We ran BLYP on the (010) surface of PZT 50/50 [Amm2] (16.0 Å slab) and found that its E_vac − E_CBM is 2.6 eV.

We ran PBE+D3(BJ) on the (110) surface of α-copper indium diselenide (4.1 Å slab) and found that its E_vac − E_CBM is 3.8 eV. Measurements on CuInSe2 (chalcopyrite, I-42d) find an electron affinity of 4.6 eV (p-type).

When the (110) surface of AlN [Fm-3m] (8.6 Å film) is calculated with PBE+D3(BJ), the E_vac − E_CBM is 3.5 eV. In the lab, AlN (wurtzite, P63mc) shows an electron affinity of 1.9 eV (298 K).

We ran DFT (PBE) on the (110) surface of orthorhombic tridymite (silica) [C2221] (13.1 Å slab) and found that its E_vac − E_CBM is 4.7 eV. When SiO2 (phase not stated) is measured, the electron affinity is 0.9 eV.

We ran LDA+SOC on a two-dimensional crystal of BiSbSTe2 [R3m] (2 monolayers) (remark: doubtful) and found that its E_vac − E_CBM is 5.0 eV.

When a two-dimensional crystal of ordered GaTe0.5Se0.5 is calculated with HSE06@PBE (remark: doubtful), the E_vac − E_CBM is 3.8 eV.

When a sheet of In6Se5S [Cm] (2 layers) is calculated with rev-vdW-DF2 (remark: doubtful), the E_vac − E_CBM is 5.0 eV.

We ran HSE06@PBE on the (11-20) surface of indium aluminum antimonide In2AlSb3 [P3m1] (6.8 Å slab) and found that its E_vac − E_CBM is 4.4 eV.

When the (100) surface of ferroelectric orthorhombic hafnium oxide (10.4 Å slab) is calculated with DFT (PBEsol), the E_vac − E_CBM is 3.1 eV. As measured, HfO2 (phase not stated) has an electron affinity of 2.5 eV.

We ran HSE06@PBE on a two-dimensional crystal of InGaSeTe [R3m] (1-layer) (remark: doubtful) and found that its E_vac − E_CBM is 3.8 eV.

We ran HSE06 hybrid DFT on the (11-20) surface of cadmium indium aluminum oxide CdInAlO4 [R3m] (5.0 Å slab) and found that its E_vac − E_CBM is 4.3 eV.

We ran DFT (PBEsol) on neutral antisite Se on the S sublattice (site 3 of 3) in a sheet of ordered WS1.5Se0.5 (36-atom host supercell) (remark: doubtful) and found that its E_vac − E_CBM is 3.5 eV.

We ran DFT-LDA on the (001) surface of θ-alumina (16.4 Å slab) and found that its E_vac − E_CBM is 4.1 eV. In the lab, Al2O3 (phase not stated) shows an electron affinity of 1.92 eV.

We ran vdW-DF-cx on a two-dimensional crystal of orthorhombic germanium monosulfide [Pnma] (5 monolayers) and found that its E_vac − E_CBM is 3.6 eV. When GeS (Pnma) is measured, the electron affinity is 4.11 eV (photoemission ionisation energy minus band gap).

We ran PBEsol+D3 on a sheet of SnSSe [P2/m] (3 layers) and found that its E_vac − E_CBM is 5.2 eV.

We ran r2SCAN meta-GGA on the (010) surface of baddeleyite-type NbNO [P21/c] (5.0 Å slab) and found that its E_vac − E_CBM is 2.0 eV.